Calculated properties

Calculations on a neutral P vacancy (next to 3 Al and 1 Ga) in GaAlP2 (space group R3m) (28-atom cell) with GGA-PBEsol yield a total magnetization of the cell of 0.999 μ_B and a highest spin magnetic moment among all atomic sites of 0.185 μ_B.
With PBE+rVV10L, we obtain for Al3GaN4 (space group Pm-3m) a computed widest gap in the density of states around E_F of 1.839 eV and a computed electronic gap between occupied and empty levels of 1.839 eV. Experimentally, Al3GaN4 (alloy, P63mc) has a band gap of 5.2 eV (film, doped, 295 K, photoluminescence).
With MACE-MPA-0+D3(BJ) (machine-learned potential), we obtain for ZnSe (space group No. 129) a C44 of 15.53 GPa.
Calculations on the 4H-Cu (0001) surface (space group No. 194) (6.2 Å thick film) with PBEsol+D3(BJ) (remark: doubtful: the k-mesh, or the interpolation on it, may be too coarse) yield a surface energy σ of 2.67 J/m2. Experiment gives Cu (Fm-3m) a mean surface energy of 1.65 J/m².
Calculations on the (110) surface of MnZn (space group Pm-3m) (12.7 Å film) with LDA (remark: not the ground state) yield a magnetic moment per atom of 1.42 μB/atom.
Calculations on LiNa3I4 (space group No. 221) with GGA-PBEsol (remark: doubtful: the cell and its end members may not have kept one structure) yield an energy relative to the composition-weighted average of NaI and LiI in their Fm-3m forms of 17.66 meV per atom.
Calculations on the zinc-blende GaP (110) surface (space group No. 216) (3.9 Å thick film) with GGA-PBEsol yield an ionization potential of 5.48 eV. In the lab, it shows an ionisation energy of 5.98 eV (single crystal, (110) face, 1x1 surface).
With GGA-PBEsol, we obtain for BaSrZrTiO6 (space group F-43m) an arithmetic mean of the Voigt and Reuss shear moduli of 100.6 GPa, a VRH Young's modulus of 252.9 GPa, a maximum zone-centre phonon frequency ω_max of the modelled cell of 809.9 cm^-1, a Poisson's ratio (Hill) of 0.257, a longitudinal sound velocity v_l (polycrystalline) of 7.293 km s⁻¹ and a transverse acoustic velocity v_T in polycrystalline form of 4.174 km s⁻¹.
Calculations on GaB5N5P (space group No. 156) with GGA-PBE yield an electronic DOS in a window of about ±0.4 eV centered on the Fermi energy of 0.029 states/eV per atom.
Calculations on WMo2Si6 (space group Immm) with MACE-MPA-0 (machine-learned potential) (remark: without LO-TO splitting) yield an ω_max(Γ) of 410 cm^-1.
With r²SCAN, we obtain for the Zn4MgTe5 (11-20) surface (space group No. 160) (8.7 Å thick film) an E_vac − E_CBM of 3.13 eV.
With r2SCAN+D3(BJ), we obtain for a neutral Li interstitial in WVS4 (space group P-6m2) (24-atom cell, from the pure elements) (remark: doubtful: the cells may differ in a second way, such as a distortion that only some of them made, so their differences needn't come from the stated change) a defect formation energy of -2.06 eV.
Calculations on a B substitutional on C in Hf2CN (space group No. 123) (x_B = 25%) with GGA-PBE yield an electronic DOS in a window of about ±0.4 eV centered on the Fermi energy of 0.226 states/eV per atom.
Calculations on the m-HfO2 (010) surface (10.4 Å thick film) with GGA-PBE (remark: doubtful: the cell's symmetry or starting geometry may have kept it from a lower structure) yield a computed band gap E_g of 1.71 eV. Measurements on bulk HfO2 (monoclinic, P21/c) find a band gap of 5.7 eV.
Calculations on a neutral vacancy on the N sublattice (next to 1 Si) in ZnSiN2 (space group No. 160) (calculated in a cell of 28 atoms) with LDA yield a total magnetization of the cell of 0.977 μ_B and a highest spin magnetic moment among all atomic sites of 0.261 μ_B.
Calculations on the (110) surface of Ti2PtZn (space group P4mm) (4.6 Å film) with LDA (remark: doubtful: it includes the strain energy of another functional's geometry) yield a surface energy σ of 1.79 J/m2.
Calculations on PbGeO4 (space group Pmn21) with MACE-MPA-0 (machine-learned potential) yield a V/N of 12.2 A^3/atom.
Calculations on the In2NAs (11-20) surface (space group No. 160) (7.7 Å thick film) with r²SCAN yield an ionization potential of 4.99 eV.
With LDA, we obtain for a sheet of 3R-MoSe2 (space group R3m) (2 layers) (remark: doubtful) an E_vac − E_CBM of 4.19 eV.
With WC, we obtain for the NiCoSi4 (100) surface (space group No. 12) (12.3 Å thick film) a computed band gap E_g of 0.00 eV.
With GGA-PBEsol, we obtain for the bcc In (001) surface (9.5 Å thick film) an electron work function of 3.70 eV. When In (phase not stated) is measured, the work function is 4.12 eV (polycrystal or average over low-index faces).
Calculations on the (11-20) surface of MnNiSeTe (space group P3m1) (7.8 Å film) with GGA-PBE (remark: doubtful) yield an electron work function of 4.78 eV.
With non-SCC DFTB (tight binding), we obtain for the (101) facet of stishovite (SiO2) (6.8 Å thick film) a surface energy σ of 1.84 J/m2. Measurements on SiO2 (phase not stated) find a mean surface energy of 0.307 J/m² (silica).
Calculations on GeSe2 (space group No. 122) with HSEsol yield a computed band gap E_g of 2.43 eV. When GeSe2 (amorphous) is measured, the optical gap is 2.1 eV (298 K).